Calculated properties

1. HfW3C2As2 (P3m1, #156): MACE-MPA-0 (machine-learned potential) Voigt–Reuss–Hill shear modulus 97.36 GPa, Young's modulus E in the Hill approximation 255.6 GPa, second-order elastic constant C11 337.6 GPa, second-order elastic constant C12 141.3 GPa, second-order elastic constant C13 180.1 GPa, second-order elastic constant C33 378.1 GPa
2. TaVTi4Ga2 (I4/mmm, #139), -1% biaxial strain in the (001) plane: v2-sregTM magnetic moment per atom 0.2 μB per atom
3. MgSbSeSI (C2/m, #12): PET-OMat-S (machine-learned potential) formation energy from the elements -0.8 eV atom⁻¹
4. alpha-Ga2O3, +4.5% uniaxial strain along [1-100]: HSE06+BSE 589 nm refractive index with excitonic contributions included 2.031; vs measured: Ga2O3 (R-3c): refractive index = 2.01 (film, 269 nm, at 633 nm, spectroscopic ellipsometry)